Calculated properties

Q: What does HSE06 give for Na2TaNbO4 (P-3m1)?
A: The computed smallest valence-to-conduction band separation at the same k-point is 2.16 eV.

Q: What does r²SCAN give for Bi4Ta18O13 (P4/mmm)?
A: The bulk modulus B_0 is 166 GPa.

Q: What does r²SCAN give for scheelite-type rubidium pertechnetate?
A: The D_calc is 3.67 g/cm3, the ΔE vs. competing phases is -154 meV atom⁻¹ and the cohesive energy per atom is 4.91 eV/atom.

Task: estimate the HSE06, on the structure from r2SCAN, of the electrons alone, at long wavelengths result for Ti6Sn7O26 (P21).
Answer: HSE06 birefringence 0.123 and refractive index n (HSE06) 2.152

Q: What does r²SCAN give for Al3Ge2Sb2 (R3)?
A: The net spin moment is 0.00 μB/atom.

Task: estimate the G0W0@r2SCAN result for rock salt silicon carbide (#225).
Answer: excited-electron lifetime at 2 eV from one-shot GW 6.1 fs, G0W0 electron inelastic mean free path at 2 eV 6.9 nm, G0W0 electron inelastic mean free path at 5 eV 4.2 nm, G0W0 hole lifetime at 2 eV 4.5 fs and inelastic mean free path (IMFP) of 2 eV holes from G₀W₀ 4.7 nm

Task: estimate the r²SCAN result for the (010) surface of GeNBr (Pca21).
Answer: IP 7.10 eV

Task: estimate the HSE06 result for lead lutetium tantalate (Pb2LuTaO6) (#146).
Answer: computed smallest valence-to-conduction band separation at the same k-point 4.13 eV, D_calc 9.94 g/cm3 and ΔE vs. competing phases 32 meV atom⁻¹

Q: What does Meep, on r2SCAN with the gap of HSE06 give for GaGeNbO6 (P42nm)?
A: The wire-grid polarizer extinction ratio at 193 nm is 30.0 dB and the transmission of the wire grid at 193 nm is 27 %.

Q: What does HSE06 give for SrSi4O9 (P-6c2)?
A: The average volume per atom is 11.9 Å3/atom.

Task: estimate the r²SCAN result for Tb4Hf3O12 (P-1).
Answer: formation energy -3.87 eV/atom

Q: What does r²SCAN give for the (100) face of Gd-Mn-Cu compound GdMnCu4 (#65)?
A: The electron work function is 3.96 eV.

Q: What does G0W0@r2SCAN give for Mg6NbO8 (magnesium niobium oxide) (#65)?
A: The computed G0W0 band gap to which the spectrum is shifted is 2.07 eV and the computed fundamental band gap from G₀W₀ is 2.07 eV.

Task: estimate the r²SCAN result for KTaSi2O7 (#100).
Answer: D_calc 4.18 g/cm3, ΔE vs. competing phases -2 meV atom⁻¹ and cohesive energy per atom 6.47 eV/atom

Task: estimate the r2SCAN+rVV10 result for LiBiTe2 (lithium bismuth telluride) (#227).
Answer: formation energy -0.60 eV/atom

Q: What does r²SCAN give for NbAsO4 (#33)?
A: The computed smallest valence-to-conduction band separation at the same k-point is 3.29 eV.

Task: estimate the r²SCAN result for Li2CaO (lithium calcium oxide) (#129).
Answer: formation energy -1.59 eV/atom

Q: What does r²SCAN give for Zn4Sn3TaN8 (zinc tin tantalum nitride) (#8) (wavelength: 633, thickness: 10)?
A: The a* (redness/greenness) is 0.00, the CIELAB yellow-blue coordinate b* is -6, the C* (CIE L*C*h) is 6, the fraction of incident solar radiation absorbed by a flat surface is 79 %, the light transmittance τ_v of a layer of thickness 10 nm under daylight illumination is 86 % and the energy width of the hyperbolic regime is 0.16 eV.

Q: What does r²SCAN give for the (12-32) face of IrAlSi6 (iridium aluminum silicide) (#148)?
A: The surface energy σ is 1.34 J m-2.

Task: estimate the r²SCAN result for the Sr-La-Mn-Sn compound SrLa2Mn3Sn3 (#129).
Answer: formation energy -0.57 eV/atom

Experiment gives WS2 (R3m) a volume of 17.74 Å³/atom (diffraction).
Task: estimate the r2SCAN+rVV10 result for WS2 (P-62c).
Answer: average volume per atom 18.9 Å3/atom

Task: estimate the r2SCAN+U result for TlTiVO5 (Pna21).
Answer: D_calc 5.22 g/cm3 and ΔE vs. competing phases 1 meV atom⁻¹

Task: estimate the PBEsol result for Ti7O8N3 (#12) (wavelength: 555, thickness: 200).
Answer: lowest principal plasma energy 0.71 eV, principal plasma energy ratio ħω_p,mid/ħω_p,max 0.61, photon-energy span of the optically clear window above the lowest-lying plasmon mode 0.00 eV, reflectivity at 555 nm 17 %, −ε′/ε″ (555 nm) 0.00 and perceptual lightness L* 48

Task: estimate the strained cells' levels (r2SCAN, without spin-orbit coupling) result for TiPtSi (F-43m) (temperature: 300, bands: hse06, carriers: holes, doping: 19).
Answer: hole deformation potential Ξ_h 1.5 eV

Q: What does r2SCAN+rVV10 give for BeGa2GeP4 (#121) (temperature: 300)?
A: The κ_L along the highest-κ direction at 300 K (r2SCAN, BTE) is 51.08 W/m·K, the direction-averaged phonon thermal conductivity of the isotopically pure crystal at 300 K from the Boltzmann transport equation with r2SCAN is 53.90 W/m·K, the r2SCAN BTE 4ph share of heat-carrying phonon scattering at T = 300 K is 6.0 %, the Λ_50 at 300 K (phonon BTE, r2SCAN) is 459.0 nm, the a-axis lattice thermal conductivity at 300 K (r2SCAN, phonon BTE) is 51.08 W/m·K and the r2SCAN lattice thermal conductivity κ_L in the b direction at 300 K from the phonon Boltzmann equation is 51.08 W/m·K.

Q: What does LDA give for TlSb2O6 (#162)?
A: The D_calc is 7.37 g/cm3, the ΔE vs. competing phases is 24 meV atom⁻¹ and the N(E_F) is 0.26 per eV per atom.

Q: What does HSE06 give for KNa8V3O3S9 (#36)?
A: The D_calc is 2.23 g/cm3 and the ΔE vs. competing phases is 8 meV atom⁻¹.

Q: What does HSE06 give for HfTiTa4O8N4 (#4)?
A: The computed E_g is 3.22 eV.

Q: What does r²SCAN give for Mg2BeC (magnesium beryllium carbide) (#160)?
A: The average volume per atom is 12.8 Å3/atom.

Task: estimate the phonons alone in PBEsol, with the spins held in order, at 300 K result for MnCo4 (R-3m).
Answer: phonon-limited electrical resistivity at 300 K 13.31 μΩ cm and mean free path of conduction electrons at 300 K limited by lattice vibrations alone 16.7 nm

Q: What does optB86b-vdW give for tantalum diselenide (TaSe2) (#12)?
A: The net spin moment is 0.00 μB/atom.

Q: What does r²SCAN give for K3Ga3Sn12Ge8 (potassium gallium tin germanide) (#223)?
A: The D_calc is 5.03 g/cm3, the ΔE vs. competing phases is -4 meV atom⁻¹ and the cohesive energy per atom is 3.27 eV/atom.